Simulation summary

compound, space group, system, theory, result, measured
TiHfCrO7, P-3, -, r²SCAN+rVV10, net magnetic moment 0.00 μB/atom, -
U3N5, C2/c, -, r2SCAN, volume 14.4 Å³/atom, -
MoY2N3, Pnma, -, r2SCAN, net magnetic moment 0.00 μB/atom, -
PtHf3C2, P63/mmc, -, r2SCAN, formation energy -1.02 eV/atom, -
Nb4RuBa3O14F, P4bm, (110)-oriented surface, r2SCAN, surface energy 1.06 J/m2, -
GaMn3Nb3Ge2, P-62m, -, LDA, volume 13.8 Å³/atom, -
Si3O4N2H2, C2/c, -, "a learned potential, on a structure that the potential relaxed and DFT didn't", "volume by a learned potential, on a structure that it relaxed and DFT didn't 11.03 Å³ per atom; formation energy by a learned potential, on a structure that it relaxed and DFT didn't -2.065 eV per atom; energy above rivals by a learned potential, on a structure that it relaxed and DFT didn't 19 meV per atom", -
Co8Mn3HfSi4, Pm-3m, -, r2SCAN, density 8.41 g/cm³; energy above competing phases 43 meV/atom; cohesive energy 5.02 eV/atom; states at Fermi level 0.23 per eV per atom, -
Nb6BiSb, Pm-3, -, r2SCAN, shear modulus 80 GPa; Young's modulus 208 GPa, -
Cu4V3O8, R3, -, r²SCAN+U, calculated band gap 1.13 eV, -
Ru2MnO6, P42/mnm, (110)-oriented surface, r2SCAN, ionization energy 6.09 eV, -
Zr2O, Pnnm, NM calculation, r2SCAN, volume 15.9 Å³/atom, -
InCsO2, I-42d, -, AFQMC on cohesion (with the RPA's size correction), cohesive energy by AFQMC 3.92 eV per atom; share of the cohesive energy that comes from correlation 47 %, -
MnBeO2, Pna21, "double counting: following, bands: pbesol, kelvin: 600", PBEsol+DMFT at 600 K, "magnetic ions' share of the states at the poorer edge of the gap by DMFT, taken as 0 if there is no gap or a wide band sets it 0.00 %", -
MgAl2S4, P4122, no spin, r²SCAN+rVV10, volume 18.4 Å³/atom, MgAl2S4 (Pnma): volume = 19.10 Å³/atom (diffraction)
VO, P63/mmc, -, r²SCAN+U, calculated band gap 2.45 eV, -